Computed values

When Rb2ZrClI5 [I4mm, tetragonal] (at 2 GPa) is calculated with PET-MAD-S 1.6 (machine-learned potential), the volume is 37.2 Å³ per atom.

We ran PET-OMAD-S (machine-learned potential) on Co3NiGe4 [R3] (+1.6% biaxial strain in the (0001) plane) and found that its volume is 12.2 Å³ per atom.

When ordered GeS0.5Te0.5 [P4/mmm, tetragonal] is calculated with PBE+U, the volume is 24.0 Å³ per atom.

We ran PBE on LiMg6GaO8 [P4/mmm] and found that its volume is 9.5 Å³ per atom.

When ordered Zr0.5Ti0.5O2 [P-4m2, tetragonal] (at 2 GPa) is calculated with PBEsol, the volume is 10.3 Å³ per atom.

When WSiC2 [Pm, monoclinic] (+1.5% axial strain in the [010] direction) is calculated with r²SCAN, the volume is 11.7 Å³ per atom.

We ran PBE on aluminum orthoniobate [P-4m2, tetragonal] and found that its volume is 10.1 Å³ per atom.

When KScNb2O6 [P4/mmm, tetragonal] is calculated with MACE-MPA-0 (machine-learned potential), the volume is 13.0 Å³ per atom.

When In3Al2P5 [I-4m2] (-1% biaxial strain in the (001) plane) is calculated with GFN1-xTB (tight binding), the volume is 24.2 Å³ per atom.

When Pt4VSi3 [Pm, monoclinic] is calculated with PBEsol, the volume is 14.8 Å³ per atom.

When AlV3O6 [R3, rhombohedral] (+2.4% axial strain in the [0001] direction) is calculated with SevenNet-0 (machine-learned potential), the volume is 10.3 Å³ per atom.

We ran PBE on zinc-blende copper monochloride and found that its volume is 19.9 Å³ per atom. Experiment gives it a volume of 19.90 Å³/atom (diffraction).

When ordered Cd0.25Hg0.25Zn0.5S [P3m1, trigonal] (ε_biax = -1% in the (0001) plane) is calculated with PET-MAD-S 1.6 (machine-learned potential), the volume is 22.3 Å³ per atom.

When ZrSnS4 [P-4m2] is calculated with PBE, the volume is 22.1 Å³ per atom.

We ran EAM (force field) on CoPt2Ni [R-3m, rhombohedral] and found that its volume is 12.8 Å³ per atom.

When M'-type yttrium orthotantalate (ε_biax = -1% in the (010) plane) is calculated with PET-OMat-S (machine-learned potential), the volume is 12.5 Å³ per atom. Experiment gives unstrained YTaO4 (P2/c) a volume of 12.21 Å³/atom (diffraction).

We ran PBE on B2NP [R3m, rhombohedral] and found that its volume is 9.0 Å³ per atom.

When Nb2CP MAX phase is calculated with r²SCAN, the volume is 13.6 Å³ per atom.

When cubic titanium(IV) oxide [Fm-3m, cubic] is calculated with r²SCAN, the volume is 9.2 Å³ per atom. Measurements on TiO2 (P42/mnm) find a volume of 10.39 Å³/atom (diffraction).

When CdAl2HfO6 [P-3m1, trigonal] (ε_biax = -1.5% in the (0001) plane) is calculated with PET-MAD-S 1.6 (machine-learned potential), the volume is 11.0 Å³ per atom.

We ran PET-OMat-S+D3(BJ) (machine-learned potential) on BiTe [P-3m1] (+0.8% biaxial strain in the (0001) plane) and found that its volume is 34.1 Å³ per atom. Measurements on unstrained BiTe (P-3m1) find a volume of 33.89 Å³/atom (diffraction).

When LuYAl2O6 [R32, rhombohedral] (at 6 GPa) is calculated with MS2, the volume is 9.7 Å³ per atom.

When GaAlO3 [Pmn21, orthorhombic] is calculated with PBE+D3(BJ), the volume is 13.9 Å³ per atom.

We ran r²SCAN on ordered GeSe0.5Te0.5 [P4/mmm, tetragonal] (at 0.5 GPa) and found that its volume is 24.3 Å³ per atom.